Simulation summary

* SrCd3Se4 in Pm-3m: PET-OMat-S (machine-learned potential) (remark: without LO-TO splitting) top zone-centre optical mode 210 cm⁻¹
* wurtzite boron phosphide in P63mc: RPBE (remark: without LO-TO splitting) top zone-centre optical mode 808 cm⁻¹; vs observed: BP (zinc blende, F-43m): highest zone-centre phonon = 794 cm⁻¹ (300 K, Raman scattering)
* MgGeN2 in P3m1, -1.5% uniaxial strain along [0001]: r2SCAN (remark: without LO-TO splitting) top zone-centre optical mode 838 cm⁻¹
* GaN (gallium nitride), free-standing 2D crystal: PET-OMAD-S (machine-learned potential) (remark: without LO-TO splitting) top zone-centre optical mode 726 cm⁻¹
* CoCu2 in P-3m1: EAM (force field) (remark: without LO-TO splitting) top zone-centre optical mode 255 cm⁻¹
* InScO3 in R-3c: MACE-MPA-0 (machine-learned potential) (remark: without LO-TO splitting) top zone-centre optical mode 605 cm⁻¹
* SiC (silicon carbide) in P63/mmc: rev-vdW-DF2 (remark: without LO-TO splitting) top zone-centre optical mode 996 cm⁻¹; vs observed: SiC (3-layer polytype, F-43m): highest zone-centre phonon = 795 cm⁻¹ (Raman)
* InN (indium nitride), (0001) biaxial strain, ε∥ = +2.4%, ε⊥ = 0: PBEsol (remark: without LO-TO splitting) top zone-centre optical mode 517 cm⁻¹; vs observed: InN (F-43m): highest zone-centre phonon = 457 cm⁻¹ (film, Raman scattering)
* HfNb7C2N6 in Pmm2: PET-OMat-S (machine-learned potential) (remark: without LO-TO splitting) top zone-centre optical mode 643 cm⁻¹
* MgBeO2 in P3m1, +0.5% uniaxial strain along [1-100]: PBEsol (remark: without LO-TO splitting) top zone-centre optical mode 842 cm⁻¹
* MnPtCoNi5 in Pmmm: SevenNet-0 (machine-learned potential) (remark: without LO-TO splitting) top zone-centre optical mode 270 cm⁻¹
* ordered Zn0.5Cd0.5CO3 in R-3: PBEsol (remark: without LO-TO splitting) top zone-centre optical mode 1395 cm⁻¹
* GeSi5 in P3m1: PBEsol (remark: without LO-TO splitting) top zone-centre optical mode 498 cm⁻¹
* InAlO3 in R32: MACE-MPA-0+D3(BJ) (machine-learned potential) (remark: without LO-TO splitting) top zone-centre optical mode 672 cm⁻¹
* TaZrSe2 in P-6m2: r2SCAN (remark: without LO-TO splitting) top zone-centre optical mode 287 cm⁻¹
* PdNi in Pm-3m: MEAM (force field) (remark: without LO-TO splitting) top zone-centre optical mode 274 cm⁻¹
* Mg6SeTe5 in Cmmm: PET-MAD-S 1.6 (machine-learned potential) (remark: without LO-TO splitting) top zone-centre optical mode 212 cm⁻¹
* Sr2TiNbO6 in P4/mmm: SevenNet-0 (machine-learned potential) (remark: without LO-TO splitting) top zone-centre optical mode 582 cm⁻¹
* rhombohedral SbI3 in R-3, +1% biaxial strain in the (0001) plane: PBE+D3(BJ) (remark: without LO-TO splitting) top zone-centre optical mode 161 cm⁻¹; vs observed: unstrained SbI3 (R-3): highest zone-centre phonon = 177 cm⁻¹ (powder, Au mode, dispersed in Nujol, infrared absorption)
* NbNiSi in F-43m: PBE (remark: without LO-TO splitting) top zone-centre optical mode 294 cm⁻¹
* MnFePt3Ni3 in Pmm2: PET-OMat-S (machine-learned potential) (remark: without LO-TO splitting) top zone-centre optical mode 249 cm⁻¹
* IrCu2 in P-3m1, (0001) biaxial strain, ε∥ = -4.5%, ε⊥ = 0: PBE (remark: without LO-TO splitting) top zone-centre optical mode 273 cm⁻¹
* Co3PtSi4 in R3: GFN1-xTB (tight binding) (remark: without LO-TO splitting) top zone-centre optical mode 391 cm⁻¹
* Mg3ZnO4 in Cmmm, +2.4% biaxial strain in the (001) plane: PBEsol (remark: without LO-TO splitting) top zone-centre optical mode 531 cm⁻¹
* NaSmS2 in P4/mmm: PET-OMat-S (machine-learned potential) (remark: without LO-TO splitting) top zone-centre optical mode 260 cm⁻¹
* YbSi in Cmcm, -0.8% uniaxial strain along [100]: PBEsol (remark: without LO-TO splitting) top zone-centre optical mode 394 cm⁻¹
* K2TaBiO6 in Fm-3m, constrained to the K2TaNbO6 lattice: r2SCAN (remark: without LO-TO splitting) top zone-centre optical mode 927 cm⁻¹
* MgZnO2 in R3m: rigid-ion Morse (force field) (remark: without LO-TO splitting) top zone-centre optical mode 647 cm⁻¹
* GaAlSbAs in R3m: MACE-MPA-0 (machine-learned potential) (remark: without LO-TO splitting) top zone-centre optical mode 305 cm⁻¹
* ferroelectric orthorhombic hafnium oxide, uniaxial [100] strain of -1%: PBEsol (remark: without LO-TO splitting) top zone-centre optical mode 738 cm⁻¹; vs observed: unstrained HfO2 (monoclinic, P21/c): highest zone-centre phonon = 774 cm⁻¹ (highest Raman-active mode, Raman spectroscopy)
* ThAu2 in P6/mmm, at 6 GPa: SevenNet-0 (machine-learned potential) (remark: without LO-TO splitting) top zone-centre optical mode 131 cm⁻¹
* NbS2 (niobium disulfide) in P-3m1, +1% (0001) biaxial strain: GFN1-xTB (tight binding) (remark: without LO-TO splitting) top zone-centre optical mode 347 cm⁻¹; vs observed: unstrained NbS2 (3-layer polytype, R3m): highest zone-centre phonon = 450 cm⁻¹ (Raman spectroscopy)